Simulation summary

NaFeCr4S8 in Cm was studied in r2SCAN, where its maximum magnetic moment on an individual atom equals 3.45 μB, its Js equals 0.31 T and its energy gain of the FM state over the most stable alternative spin configuration equals -95 meV per magnetic atom.
RbPO3 in P21/c was studied in r2SCAN, where its mass per unit volume equals 3.29 g cm⁻³, its energy relative to competing phases equals -85 meV/atom and its E_coh equals 4.98 eV/atom.
Within r2SCAN, Sc3MgGeN5 in Pm is found to have a volume of 11 A^3/atom.
Ti4B2N in Pmn21 was studied in r2SCAN, where its ΔHf equals -1.1 eV/atom.
Within r2SCAN, YB in Cmcm is found to have a volume of 18 A^3/atom.
Within r²SCAN+U, Cu2Y2O5 in Pnma is found to have a noncollinear stabilization energy relative to the most stable collinear configuration of 0.0 meV per magnetic atom, a non-collinear energy gain ΔE at fixed cell and atomic positions of 0.0 meV per magnetic atom, an E(lowest coplanar or collinear) − E(noncoplanar) of 0.0 meV per magnetic atom, an energy gain of the lowest magnetic state found (collinear or noncollinear) over the trial's own order of 0.0 meV per magnetic atom, a resultant moment per magnetic site with spin orientations relaxed of 0.00 μB and a magnetisation μ₀M with spins free to rotate of 0.00 T.
TiPt2SiS6 in C2/m was studied in r²SCAN+rVV10, where its calculated smallest direct band-gap energy Eg,dir equals 0.40 eV.
Within r²SCAN+U, NiZnCuO3 in C2 is found to have a ΔHf of -1.2 eV/atom.
Within r²SCAN+U, Mo2Mg5O8 in P-3 is found to have a volume of 10 A^3/atom.
ScZn2F7 in P-1 (no spin) was studied in r2SCAN, where its ΔHf equals -3.2 eV/atom.
The (11-23) surface plane of TcMnO3 in R3c was studied in r²SCAN+U (remark: may be polar), where its E_surf equals 1.6 J/m².
marcasite-type OsP2 was studied in r²SCAN+rVV10, where its volume equals 15 A^3/atom. As measured, it has a volume of 14.64 Å³/atom (diffraction).
Within r²SCAN+D4, orthorhombic Bi2Se3 in Pnma is found to have a bulk modulus B0 of 34 GPa. In the lab, Bi2Se3 (rhombohedral tetradymite, R-3m) shows a bulk modulus of 53 GPa (300 K, high-pressure powder XRD).
Within r2SCAN, In2MgSr2N4 in C2/m is found to have a mass per unit volume of 5.50 g cm⁻³, an energy relative to competing phases of 58 meV/atom, an E_coh of 3.82 eV/atom and a total DOS at the Fermi energy of 0.07 per eV per atom.
Within the RPA on formation and cohesion (on r²SCAN's orbitals), CaTe in P63/mmc is found to have a RPA-calculated E_form of -1.85 eV/atom and a cohesive energy E_coh from ACFDT-RPA of 3.74 eV/atom. When CaTe (Fm-3m) is measured, the formation enthalpy is -272.1 kJ/mol and the cohesive energy is 662 kJ/mol (heats of formation).
K5CdP2I in P63/mmc was studied in r2SCAN, where its volume equals 36 A^3/atom.
Within r²SCAN+rVV10, ScSiBi4 in Cmcm is found to have a volume of 30 A^3/atom.
Within r²SCAN+U, Mn8Li3O16 in Pm is found to have a bulk modulus B0 of 125 GPa.
W3Se2S12 in P1 was studied in r²SCAN+D4, where its shear elastic modulus equals 16 GPa and its tensile modulus equals 40 GPa.
Within r2SCAN, Sc4Si in I4/m is found to have a volume of 22 A^3/atom.
Within r2SCAN, the (01-12) surface plane of rhombohedral B4C is found to have an E_surf of 2.5 J/m².
rhombohedral AsI3 in R-3 was studied in diffusion Monte Carlo on cohesion (with LDA's fixed nodes, against r²SCAN), where its DMC correction to the cohesive energy equals 0.00 eV/atom.
Within r2SCAN, IrCo2Mn in Fm-3m is found to have a volume of 13 A^3/atom.
Within HSE06, MoLa2SrO7 in P21/c is found to have a ΔHf of -3.0 eV/atom.
Within r2SCAN, SnCa3O4 in C2/m is found to have a volume of 15 A^3/atom.
Mg3Sr2S5 in Cmcm was studied in r2SCAN, where its ΔHf equals -1.9 eV/atom.
Within r2SCAN, P2O5 in C2 is found to have a volume of 12 A^3/atom. In the lab, P2O5 (Pnma) shows a volume of 11.50 Å³/atom (233 K, diffraction).
Nb2HgZn2Al2Si2 in Cmcm was studied in r2SCAN, where its volume equals 16 A^3/atom.
Within r²SCAN+rVV10, AgGeSiTe4 in C2/c is found to have a ΔHf of -0.1 eV/atom.
Within r2SCAN, SnGa2Fe in P-4 is found to have a mass per unit volume of 6.65 g cm⁻³, an energy relative to competing phases of 70 meV/atom, an E_coh of 3.41 eV/atom and a total DOS at the Fermi energy of 0.28 per eV per atom.
Within HSE06 with spin-orbit coupling, Ca5Ge2S in Cmcm is found to have a SOC-included electronic gap at the HSE06 level of 0.00 eV and a signed inversion gap at the HSE06 level (positive if normal, negative if inverted) of -0.25 eV.
InZrN in R-3m was studied in r2SCAN, where its magnetic moment per atom equals 0.0 μ_B/atom.